Computed values

* YPt2In [P63/mmc]: r2SCAN ρ(300 K) for 8 nm × 8 nm wire from r2SCAN 33.8 μΩ cm
* ordered Ga0.8Al0.2Sb [Imm2]: r2SCAN+rVV10 formation energy -0.2 eV per atom
* TlSc4Se3 [P63/mmc]: PBEsol bulk modulus B 82 GPa
* yttrium gallium garnet [Ia-3d]: r2SCANh volume 11 Å3/atom; vs expt.: volume = 11.55 Å³/atom (diffraction)
* HoMg2Co9 [R-3m]: r2SCAN (remark: 4f moments left out) largest atom-resolved magnetic moment 1.82 Bohr magnetons, net magnetization 1.03 T, magnitude of the spin polarisation of the Fermi-level density of states 55 %, ferromagnetic stabilization energy relative to the lowest competing magnetic order 88 meV per magnetic atom
* Ga4GeBi2Se [I-42m]: HSE06 with spin-orbit coupling HSE06+SOC band gap 0.00 eV
* Suzuki-type Li6MgBr8: r2SCAN volume 22 Å3/atom
* Ce2Pt8P [Amm2]: r2SCAN formation energy -1.0 eV per atom